{"compound": "ordered Sc2Se0.25S1.25Te1.5", "space_group": "Pm", "method": "r2SCAN+D3(BJ)", "mean distance from the Sc site to its 6 nearest neighbours [Å]": 2.746}
{"compound": "ordered CdSe0.5Te0.5", "space_group": "R3m", "method": "B1WC", "computed smallest direct gap [eV]": 1.026}
{"compound": "xenon", "space_group": "Fmmm", "measured": "Xe (solid, Fm-3m): refractive index = 1.49 (40 K)", "method": "HSE06+D3", "onset of strong absorption (10 per μm) [eV]": 7.986, "reflectance at 589 nm [%]": 2.946, "refractive index at 589 nm": 1.414, "extinction coefficient at 589 nm": 0.000, "refractive index at 193 nm": 1.572, "extinction coefficient at 193 nm": 0.000}
{"compound": "hexagonal Laves phase Mn2Co3Ge", "system": "-1.5% biaxial strain in the (11-20) plane", "method": "PBEsol", "volume [Å³ per atom]": 11.7}
{"compound": "ordered GaP0.4As0.2Sb0.4", "space_group": "I-4m2", "system": "on the lattice of In5P2AsSb2", "method": "PBEsol", "elastic constant C44 [GPa]": 28.90, "Poisson's ratio (Hill average)": 0.025, "longitudinal speed of sound in a polycrystal [km/s]": 3.643, "transverse speed of sound in a polycrystal [km/s]": 2.543, "elastic Debye temperature [K]": 266.3}
{"compound": "C6H5BrN2", "space_group": "P-1", "system": "at 2 GPa", "method": "optPBE-vdW", "remark": "doubtful", "mean electron mass [electron masses]": 4.14}
{"compound": "Co4Pt5Ni", "space_group": "P2/m", "method": "r2SCAN", "remark": "doubtful: it includes the strain energy of another functional's geometry", "energy of formation [eV per atom]": -0.14}
{"compound": "Sr3Ga2SnGe", "space_group": "Imm2", "method": "PBEsol", "volume [Å³ per atom]": 28.4}
{"compound": "r-TiAl2", "system": "at 15 GPa", "measured": "TiAl2 (Cmmm) at ambient pressure: volume = 16.09 Å³/atom (diffraction)", "method": "PBEsol", "volume [Å³ per atom]": 14.0}
{"compound": "ZrMo3S8", "space_group": "Imm2", "system": "+1% biaxial strain in the (010) plane", "method": "rev-vdW-DF2", "remark": "doubtful: the average over energy may be far from the value at the Fermi level itself, and can even change the other way", "density of states within about 0.4 eV of the Fermi level [states/eV per atom]": 0.316}
{"compound": "Zn7Ni", "space_group": "Fm-3m", "method": "r2SCAN", "computed band gap [eV]": 0.00}
{"compound": "cubic double perovskite barium yttrium niobate", "method": "TPSS", "remark": "doubtful", "mean electron mass [electron masses]": 0.68}
{"compound": "C16H22Br6F2N2Sn", "space_group": "P-1", "method": "rVV10", "lattice constant a [Å]": 7.239, "lattice constant b [Å]": 8.117, "lattice constant c [Å]": 11.04, "density [g/cm³]": 2.424, "mean distance to the nearest neighbour [Å]": 1.336}
{"compound": "CsCl-type lithium bromide", "measured": "LiBr (rock salt, Fm-3m): band gap = 7.6 eV (mostly low-temperature values)", "method": "GW (G0W0@PBE)", "computed band gap [eV]": 4.91}
{"compound": "C13H6Cl2N3O2", "space_group": "P2_1/c", "system": "-3% biaxial strain in the (001) plane", "measured": "C13H6Cl2N3O2 (P21/c): a = 7.134 Å (single crystal, 293 K, single-crystal X-ray diffraction, on the paper's own axes)", "method": "HSE06+D3", "lattice constant a [Å]": 6.865, "lattice constant b [Å]": 15.36, "lattice constant c [Å]": 12.67, "density [g/cm³]": 1.674, "mean distance to the nearest neighbour [Å]": 1.206, "shortest distance from N to its first shell of neighbours [Å]": 1.040}
{"compound": "Cr3Si-type Nb3Si", "system": "+2.4% uniaxial strain along [001], other dimensions held", "method": "sX-LDA", "density of states within about 0.2 eV of the Fermi level [states/eV per atom]": 0.983}
{"compound": "CrZr2NbN4", "space_group": "I-4m2", "system": "spins ferromagnetic", "method": "HSE06", "largest spin moment on one atom [μB]": 3.224}
{"compound": "Hf2NiCu3AlGa", "space_group": "P3m1", "system": "at 7.5 GPa", "method": "PBEsol", "volume [Å³ per atom]": 14.0}
{"compound": "SrCu2SiS4", "space_group": "P-42c", "measured": "SrCu2SiS4 (P31): smallest direct gap = 3.4 eV (powder, diffuse reflectance)", "method": "HSE06", "computed smallest direct gap [eV]": 2.045}
{"compound": "W3Ir", "space_group": "Pm-3n", "method": "SOGGA", "remark": "without LO-TO splitting", "top optical phonon [cm⁻¹]": 271}
{"compound": "V2CrRuN4", "space_group": "P3m1", "system": "-2.4% uniaxial strain along [1-100]", "method": "PET-OMAD-S (machine-learned potential)", "energy relative to the unstrained cell [meV/atom]": 6.794, "uniaxial stress, positive in tension [GPa]": -11.10}
{"compound": "Sr2Te3", "space_group": "P-1", "system": "on the lattice of Sr2Se3", "method": "r2SCAN", "hole mass (harmonic mean over directions) [m_e]": 0.558}
{"compound": "La2Ni4CuSi3", "space_group": "P-4m2", "system": "-1.5% biaxial strain in the (110) plane", "method": "PBEsol", "volume [Å³ per atom]": 15.6}
{"compound": "WMnFeGa", "space_group": "P4222", "method": "r2SCAN", "volume [Å³ per atom]": 12.5}
{"compound": "C10H6Cl2N2S2", "space_group": "P-1", "system": "at 4 GPa", "measured": "C10H6Cl2N2S2 (P-1) at ambient pressure: volume = 12.72 Å³/atom (153 K, diffraction)", "method": "rVV10", "volume [Å³ per atom]": 10.5}
{"compound": "ordered Sc0.25Ga0.25Al0.5N", "space_group": "P1", "method": "r2SCAN", "mean electron mass [electron masses]": 0.31}
{"compound": "La5Nb2O12", "space_group": "C2/m", "system": "+1.5% uniaxial strain along [100]", "method": "MACE-MPA-0 (machine-learned potential)", "volume [Å³ per atom]": 15.8}
{"compound": "CrAl3", "space_group": "I4/mmm", "system": "+2% uniaxial strain along [001]", "method": "SOGGA11", "remark": "not the ground state", "net moment [μB per atom]": 0.46}
{"compound": "TiNb3Ga4", "space_group": "Pmm2", "system": "+3% biaxial strain in the (001) plane", "method": "PBEsol", "volume [Å³ per atom]": 16.8}
{"compound": "RbMg4As3", "space_group": "P4/mmm", "method": "PBEsol", "bulk modulus [GPa]": 28}
{"compound": "ordered In0.5Ga0.5Te0.5S0.5", "space_group": "Cm", "system": "Cm order with 50% unlike pairs", "method": "TASK", "remark": "doubtful", "hole mass (harmonic mean over directions) [m_e]": 0.345}
{"compound": "CoPtCuAl5", "space_group": "P4mm", "method": "PET-OMat-S (machine-learned potential)", "remark": "without LO-TO splitting", "top optical phonon [cm⁻¹]": 378}